{"formula": "MoSSe", "case": "freestanding sheet", "xc": "vdW-DF-C09", "remark": "doubtful", "electron affinity [eV]": 3.76}
{"formula": "Au", "sg": "Fm-3m", "xc": "MACE-MPA-0 (machine-learned potential)", "volume [Å³ per atom]": 18.1, "experimental value": "volume = 16.88 Å³/atom (293 K, diffraction)"}
{"formula": "HgCdO2", "sg": "#156", "xc": "PBEsol", "density [g/cm³]": 8.549, "mean distance to the nearest neighbour [Å]": 2.207, "lattice constant a [Å]": 3.685, "lattice constant c [Å]": 5.699, "mean distance from Cd to its 4 nearest neighbours [Å]": 2.198}
{"formula": "SnK2GeSb2", "sg": "#156", "case": "1/1 SL", "xc": "TPSS", "remark": "doubtful: the gap is so narrow that the bands may be inverted", "hole mass (harmonic mean over directions) [m_e]": 0.299}